{"formula": "AsOSe2Y", "sg": "P2/c", "xc": "DFT (r2SCAN)", "enthalpy of formation [eV per atom]": -1.77}
{"formula": "Ca2Mn2PdAs3", "sg": "P63/mmc", "xc": "DFT (r2SCAN)", "enthalpy of formation [eV per atom]": -0.97}
{"formula": "α-CTa2", "xc": "r2SCAN+rVV10", "enthalpy of formation [eV per atom]": -0.71, "lab value": "formation enthalpy -210 kJ/mol (298.15 K)"}
{"formula": "CuF4K2", "sg": "I4/mmm", "xc": "DFT (r2SCAN)", "enthalpy of formation [eV per atom]": -2.54}
{"formula": "Hg3O", "sg": "P4_2/ncm", "xc": "r2SCAN+rVV10", "enthalpy of formation [eV per atom]": -0.15}
{"formula": "LiMnO2", "sg": "Cm", "xc": "r2SCAN+U", "enthalpy of formation [eV per atom]": -2.13, "lab value": "LiMnO2 (Pmmn): formation enthalpy -2.175 eV/atom (powder, 300 K)"}
{"formula": "Al2Ti", "sg": "Immm", "xc": "DFT (r2SCAN)", "enthalpy of formation [eV per atom]": -0.20}
{"formula": "SnBrCl", "sg": "Pnma", "xc": "r2SCAN+rVV10", "enthalpy of formation [eV per atom]": -1.04}
{"formula": "BiNYb3", "sg": "Pm-3m", "xc": "DFT (PBE)", "enthalpy of formation [eV per atom]": -0.98}
{"formula": "Li2SnSe3", "sg": "Cc", "xc": "DFT (r2SCAN)", "enthalpy of formation [eV per atom]": -0.96}
{"formula": "beta-cristobalite-type GeO2", "sg": "I-42d", "xc": "DFT (PBE)", "enthalpy of formation [eV per atom]": -1.59, "lab value": "GeO2 (amorphous): formation enthalpy -129.08 kcal/mol"}
{"formula": "I4TlY", "sg": "P4/mmm", "xc": "DFT (r2SCAN)", "enthalpy of formation [eV per atom]": -1.10}
{"formula": "La2O7SrTi2", "sg": "I4/mmm", "xc": "DFT (PBE)", "enthalpy of formation [eV per atom]": -3.14}
{"formula": "F6PbPd", "sg": "R-3", "xc": "DFT (r2SCAN)", "enthalpy of formation [eV per atom]": -1.84}
{"formula": "CuLa2PtSn4", "sg": "I-42m", "xc": "DFT (r2SCAN)", "enthalpy of formation [eV per atom]": -0.59}
{"formula": "AsO4Yb", "sg": "Cmcm", "xc": "hybrid DFT (HSE06)", "enthalpy of formation [eV per atom]": -2.26}
{"formula": "Mn4Rh", "sg": "I4/m", "xc": "DFT (r2SCAN)", "enthalpy of formation [eV per atom]": -0.24}
{"formula": "GeOTe2Th", "sg": "R-3m", "xc": "r2SCAN+rVV10", "enthalpy of formation [eV per atom]": -1.61}
{"formula": "Br2Cu2O8Pb7", "sg": "Cm", "xc": "r2SCAN+rVV10", "enthalpy of formation [eV per atom]": -1.10}
{"formula": "CrO4Ti", "sg": "I4_1md", "xc": "DFT (PBE)", "enthalpy of formation [eV per atom]": -2.42}
{"formula": "Hf5Ir3", "sg": "P6_3/mcm", "xc": "DFT (PBE)", "enthalpy of formation [eV per atom]": -0.77}
{"formula": "α-BrNZr", "xc": "rev-vdW-DF2", "enthalpy of formation [eV per atom]": -1.73}
{"formula": "Al4MnRe", "sg": "P4/mmm", "xc": "DFT (r2SCAN)", "enthalpy of formation [eV per atom]": -0.25}
{"formula": "MnVO4", "sg": "C2/m", "xc": "r2SCAN+U+rVV10", "enthalpy of formation [eV per atom]": -2.15}
{"formula": "LuCuTe2", "sg": "P2/m", "xc": "r2SCAN+rVV10", "enthalpy of formation [eV per atom]": -0.96}
{"formula": "Co2Ge2Hf", "sg": "I4/mmm", "xc": "DFT (PBE)", "enthalpy of formation [eV per atom]": -0.40}
{"formula": "BKRh2Zn2", "sg": "P4/mmm", "xc": "DFT (r2SCAN)", "enthalpy of formation [eV per atom]": -0.26}
{"formula": "HfIr3B2", "sg": "P6/mmm", "xc": "DFT (r2SCAN)", "enthalpy of formation [eV per atom]": -0.59}
{"formula": "OsTa", "sg": "Pm-3m", "xc": "DFT (PBE)", "enthalpy of formation [eV per atom]": -0.20}
{"formula": "CsAuTeS2", "sg": "C2/c", "xc": "r2SCAN+rVV10", "enthalpy of formation [eV per atom]": -0.56}
{"formula": "CaSc2S4", "sg": "Pnma", "xc": "r2SCANh", "enthalpy of formation [eV per atom]": -2.32}
{"formula": "Li2N2Ta", "sg": "P-3m1", "xc": "DFT (r2SCAN)", "enthalpy of formation [eV per atom]": -1.00}